Crystal	Symmetry	Case	experiment	Functional	Remark	Result
monoclinic ordered Sn0.5Ge0.5Sb2Te4	P2/m	2D sheet, 2-layer stack	-	LDA	-	ionization potential 4.89 eV
O3-NaTiO2	R-3m	neutral Ti_Na defect, pure-element reservoirs, 28-atom supercell	-	r²SCAN	doubtful: it includes the strain energy of another functional's geometry	formation energy 1.43 eV
Ta4WC5	Immm	(010) surface, 4.4 Å film	-	GGA-PBE	-	work function 3.57 eV
orthorhombic BAlIn2Sb2As2	Amm2	-	-	PET-OMAD-S (machine-learned potential)	-	longitudinal speed of sound in a polycrystal 4.192 km/s; transverse speed of sound in a polycrystal 2.245 km/s; elastic Debye temperature 253.9 K
monoclinic Hf2TiS6	C2/m	-	-	PBE+D3(BJ)	-	calculated smallest direct gap 0.330 eV
InAl6	C2/m	(100) surface, 4.7 Å film	-	PBE+D2	doubtful: it includes the strain energy of another functional's geometry	surface energy 1.09 J/m2
tetragonal ordered Zn2Sn0.5Si0.5O4	I-4	In_Zn defect, substituted fraction x = 1/8	-	GGA-PBE	doubtful: it includes the strain energy of another functional's geometry	substitution energy 0.85 eV
rock-salt AgBr	Fm-3m	-	band gap = 2.5 eV (powder, UV-vis diffuse reflectance)	WC	-	calculated band gap 0.47 eV